Computed values

crystal  space group  system  theory  remark  result  measured
Ag2H6P2IBr  Pm  -  r2SCAN  -  lowest Γ-point phonon frequency excluding acoustic modes (imaginary reported as negative) 20.20 cm-1; mean clamped-ion dielectric constant 3.771; long-wavelength index of refraction (isotropic average) 1.942  -
Pt2Cu  #15  -  HSE12  -  mean atomic volume 14.2 Å3/atom  -
lead(IV) oxide (PbO2)  #58  external pressure of 3 GPa  r2SCAN  without LO-TO splitting  highest Γ-point phonon frequency 659 cm-1  PbO2 (P42/mnm) at ambient pressure: highest zone-centre phonon = 653 cm⁻¹ (Raman)
LaCu2Si3  #191  -  PBEsol  -  DOS within ~0.2 eV of EF 0.305 states/eV per atom; Hill shear modulus 48.22 GPa; E_VRH 127.1 GPa; elastic stiffness coefficient c11 166.8 GPa; elastic stiffness coefficient c12 92.43 GPa; elastic stiffness coefficient c13 76.81 GPa  -
Ni3S  #63  +3% (001) biaxial strain  r2SCAN  -  lowest Γ-point phonon frequency excluding acoustic modes (imaginary reported as negative) 92.20 cm-1  -
LiAgAl2S4  I-42m  -  LAK  doubtful  hole effective mass (harmonic mean over directions) 1.470 m_e  -
CaYZn2Ge2  #164  lattice fixed to that of CaYCu2Ge2  LDA  -  DOS within ~0.2 eV of EF 0.375 states/eV per atom  -
MoRu3Al2  Cmmm  -  PET-OMat-S (machine-learned potential)  -  Hill shear modulus 96.40 GPa; E_VRH 252.4 GPa; νH 0.309; longitudinal sound speed in the polycrystalline material 6.253 km s⁻¹; shear sound speed (polycrystalline) 3.287 km s⁻¹; elastic-constant Debye temperature TD 453.5 K  -
ordered BaSe0.25Te0.75  #65  +1.6% (001) biaxial strain  HSE06  -  theoretical band gap Eg 2.36 eV  -
Zr3S4Se2  #8  -  HSE06  -  theoretical band gap Eg 1.43 eV  -
NiAl4  #166  -  r2SCAN  -  volumetric mass density 3.824 g/cm3; avg. NN distance rNN 2.589 Å; a-axis lattice constant 2.788 Å; unit-cell parameter c 32.25 Å; average distance from the Ni site to its 12 nearest neighbors 2.622 Å  -
C40 chromium disilicide  -  ε_[0001] = -1.2%, uniaxial  PBEsol  without LO-TO splitting  highest Γ-point phonon frequency 493 cm-1  unstrained CrSi2 (P6422): highest zone-centre phonon = 456 cm⁻¹ (single crystal, 295 K, circularly polarised Raman)
CrB-type scandium monosilicide  #63  -  rSCAN  -  DOS within ~0.4 eV of EF 0.494 states/eV per atom  -
vanadium disilicide (VSi2)  #70  -0.5% (100) biaxial strain  r2SCAN+rVV10  -  mean atomic volume 12.4 Å3/atom  unstrained VSi2 (P6422): volume = 12.82 Å³/atom (diffraction)
Sc4Au3Cd  R-3m  at 3 GPa  HSE06  -  mean atomic volume 19.5 Å3/atom  -
Ga2NP  P3m1  -  PBEsol  -  lowest Γ-point phonon frequency excluding acoustic modes (imaginary reported as negative) 63.96 cm-1  -
VCu  #65  -  HSE06  -  DOS within ~0.2 eV of EF 0.708 states/eV per atom; average Fermi velocity 3.963 10⁵ m/s  -
Li2AgBiCl6  #146  -  r2SCAN  -  conduction-band effective mass 0.84 m_e  -
Na2HgSe2  #139  +0.8% (001) biaxial strain  r2SCAN  -  strain-induced change in total energy 0.599 meV/atom; direction-averaged in-plane stress σip (positive for tension) 0.396 GPa  -
CuAl  #221  -  PBEsol  -  DOS within ~0.4 eV of EF 0.323 states/eV per atom; highest Gamma-point phonon wavenumber of the calculated cell 322.2 cm-1  -
aluminum arsenide (AlAs)  -  -  AFQMC  -  mean atomic volume 22.9 Å3/atom  volume = 22.67 Å³/atom (diffraction)
HfTa2Nb3N6  P-6m2  -  PET-OMat-S (machine-learned potential)  -  incompressibility 324 GPa  -
Cd4Zn2Se5Te  #156  external pressure of 2 GPa  r2SCAN  -  mean atomic volume 26.8 Å3/atom  -
GaAlS3  #9  -  PET-OMAD-S (machine-learned potential)  -  Hill shear modulus 25.24 GPa; E_VRH 60.22 GPa; νH 0.193; longitudinal sound speed in the polycrystalline material 4.696 km s⁻¹; shear sound speed (polycrystalline) 2.897 km s⁻¹; elastic-constant Debye temperature TD 343.2 K  -
TiSTe  P-6m2  on the lattice of MoSTe  r2SCAN+D3(BJ)+SOC  -  theoretical band gap Eg 0.00 eV  -
HfZrTi2S8  P3m1  -2% uniaxial strain along [11-20]  MACE-MPA-0+D3(BJ) (machine-learned potential)  -  mean atomic volume 20.2 Å3/atom  -
ZrTaAu  #129  -  r2SCAN+SOC  -  theoretical band gap Eg 0.00 eV  -
Cs2Pd2CoS4  #69  -  PBEsol  -  incompressibility 24 GPa  -
NbRu4Zn2Ge  #123  -  HSE06  -  mean atomic volume 13.8 Å3/atom  -
CdSiN2  #122  -2.4% (001) biaxial strain  SOGGA  -  strain-induced change in total energy 9.426 meV/atom; direction-averaged in-plane stress σip (positive for tension) -5.471 GPa  -
Sn7C  #8  -  r2SCAN  -  mean first-shell distance ⟨R⟩ for the Sn site 2.733 Å  -
Ti2Cu2InGa  #187  lattice fixed to that of Ti2Pd2InGa  r2SCAN  -  ρλ figure of merit for c-axis transport 5.130 10⁻¹⁶ Ω m²  -